Zr6Sn2O (P-3m1) by DFT (LDA) (remark: doubtful: it includes the strain energy of another functional's geometry) → ΔHf -1.05 eV per atom
MoNiAl (P-6m2) by DFT (PBEsol) → D(E) averaged from about 0.2 eV below to about 0.2 eV above EF 1.369 states/eV per atom, average Fermi velocity 2.256 10⁵ m/s, spin polarization P close to the Fermi level 6.07 %, modulus of rigidity (Hill average) 57.63 GPa, aggregate Young's modulus Y (VRH) 157.5 GPa, elastic stiffness constant C11 281.9 GPa
Sb2Se2Te (R3m), uniaxial strain ε = +1% along [0001] by PBEsol+D3(BJ) → V/N 26.4 Å^3/atom; vs observed: unstrained Sb2Se2Te (R3m): volume 28.79 Å³/atom (diffraction)
ordered La2S2Te0.5Se0.5 (C2/m) by DFT (LDA) → La2S2Te–La2S2Se mixing energy (Immm endmembers as reference) 8.86 meV per atom
Cs2Rb2CdP2 (R-3m) by SCAN+rVV10 → V/N 42.1 Å^3/atom
Zn5S4Se (I-4) by Stillinger-Weber (force field) (remark: without LO-TO splitting) → ω_max(Γ) 460 cm⁻¹
HfS2 (P21/c) by r2SCAN+D3(BJ)-ATM (remark: without LO-TO splitting) → ω_max(Γ) 408 cm⁻¹; vs observed: HfS2 (P-3m1): highest zone-centre phonon 338 cm⁻¹ (Raman at room temperature)
GaAl2N3 (Immm), +0.75% biaxial strain parallel to (010) by PBEsol on HSE06 bands+SOC → isotropic average of the electron mobility at T = 300 K 453.7 cm²/Vs, mean μe in the strained plane at 300 K 404.8 cm²/Vs, μe at 300 K (⊥ strained plane) 551.4 cm²/Vs, μh (300 K, directional average) 103.4 cm²/Vs, hole mobility at 300 K averaged over directions in the strained plane 126.9 cm²/Vs, out-of-plane hole mobility at 300 K (normal to the strain plane) 56.50 cm²/Vs